Simulation summary

With DFT-PBEsol, we obtain for rock salt CTi a cell volume per atom of 9.9 Å^3/atom. Experimentally, it has a volume of 10.13 Å³/atom (diffraction).
Calculations on Sc8CuRuRh2 (I4/mmm) with hybrid DFT (HSE06) yield a cell volume per atom of 20.0 Å^3/atom.
With r2SCAN+SOC, we obtain for γ''-NbNi3 (I4/mmm) a cell volume per atom of 12.1 Å^3/atom. Experiment gives it a volume of 12.14 Å³/atom (diffraction).
Calculations on FeMn₂Ti₃ (P4/mmm, no. 123) with PET-OMat-S (machine-learned potential) yield a cell volume per atom of 13.2 Å^3/atom.
Calculations on Al₂RhRu₂Ti (Cmmm, no. 65) (+2.4% uniaxial strain along [010]) with DFT (r2SCAN) yield a cell volume per atom of 13.8 Å^3/atom.
With DFT (r2SCAN), we obtain for HgF2 (Fm-3m) a cell volume per atom of 14.3 Å^3/atom. Experiment gives it a volume of 14.17 Å³/atom (diffraction).
Calculations on Au₂HfIn (P4/mmm, no. 123) with r2SCAN+SOC yield a cell volume per atom of 19.5 Å^3/atom. When Au2HfIn (Fm-3m) is measured, the volume is 17.28 Å³/atom (diffraction).
Calculations on Al₂BaPtZn (I4mm, no. 107) with vdW-DF-C09 yield a cell volume per atom of 21.4 Å^3/atom.
Calculations on Li₅Pt (P4/mmm, no. 123) with DFT (r2SCAN) yield a cell volume per atom of 16.8 Å^3/atom.
With r2SCAN+D3(BJ), we obtain for Br₄I₂InNaSr₂ (P1, no. 1) a cell volume per atom of 38.5 Å^3/atom.
Calculations on HfS₂Se₂Zr (Cm, no. 8) (+2% uniaxial strain along [010]) with HSE06+D3 yield a cell volume per atom of 24.7 Å^3/atom.
With DFT (r2SCAN), we obtain for tetragonal AgInS₂ a cell volume per atom of 24.6 Å^3/atom. As measured, AgInS2 (I-42d) has a volume of 24.16 Å³/atom (diffraction).
Calculations on Mg₃O₅Zn₂ (R3̄m, no. 166) (-0.8% biaxial strain in the (0001) plane) with DFT-PBEsol yield a cell volume per atom of 9.4 Å^3/atom.
With PET-OMat-S (machine-learned potential), we obtain for Al₂Co₃Mo₃ (R32, no. 155) a cell volume per atom of 13.5 Å^3/atom.
Calculations on Au₆Nb₂Ta (R3̄m, no. 166) with DFT (LDA) yield a cell volume per atom of 16.6 Å^3/atom.
Calculations on F₆K₂Ni (Fm3̄m, no. 225) with TPSS yield a cell volume per atom of 15.6 Å^3/atom.
With DFT (LDA), we obtain for Cd₃MgS₂Te₂ (Fmm2, no. 42) a cell volume per atom of 28.3 Å^3/atom.
With DFT (r2SCAN), we obtain for GeO₄Si (Pnc2, no. 30) a cell volume per atom of 8.4 Å^3/atom.
Calculations on AlGaInSb₃ (Cc, no. 9) with DFT-PBEsol yield a cell volume per atom of 30.6 Å^3/atom.
With BLYP, we obtain for CaCu₂S₄Si (I4̄2m, no. 121) (-0.8% uniaxial strain along [100]) a cell volume per atom of 21.4 Å^3/atom.
With PET-MAD-S 1.6 (machine-learned potential), we obtain for Cd₂O₅Zn₃ (Cm, no. 8) (+1.2% uniaxial strain along [100]) a cell volume per atom of 13.4 Å^3/atom.
Calculations on CsRbCu2BrCl3 (Cm) with PET-MAD-S 1.6 (machine-learned potential) yield a cell volume per atom of 28.3 Å^3/atom.
Calculations on BiIn₂SbSe₄ (P2/m, no. 10) with DFT (LDA) yield a cell volume per atom of 26.1 Å^3/atom.
Calculations on BiSe₃Tl (R3m, no. 160) with vdW-DF2 yield a cell volume per atom of 32.6 Å^3/atom.
With OFR2, we obtain for Pd₅SnY (P4/mmm, no. 123) a cell volume per atom of 17.7 Å^3/atom.
With HSE06+D3(BJ), we obtain for Pt₃S₃Se₅Ti (Pm, no. 6) a cell volume per atom of 19.4 Å^3/atom.
Calculations on Bi₃InS₆ (R3m, no. 160) (+1.5% biaxial strain in the (0001) plane) with DFT (LDA) yield a cell volume per atom of 23.8 Å^3/atom.
With BEEF-vdW, we obtain for AlGa₃N₃P (Cm, no. 8) a cell volume per atom of 13.7 Å^3/atom.
Calculations on Mg₂Te₅Zn₃ (I4̄m2, no. 119) (-0.75% uniaxial strain along [110]) with r2SCAN+D4 yield a cell volume per atom of 30.2 Å^3/atom.
Calculations on SbZn₂Zr (I4̄m2, no. 119) with MACE-MPA-0 (machine-learned potential) yield a cell volume per atom of 18.5 Å^3/atom.
Calculations on F₂K₃N₄Rb (Cm, no. 8) (at 5 GPa) with DFT (LDA) yield a cell volume per atom of 15.5 Å^3/atom.
With hybrid DFT (HSE06), we obtain for Ni₁₀SbSn (C2/m, no. 12) a cell volume per atom of 11.8 Å^3/atom.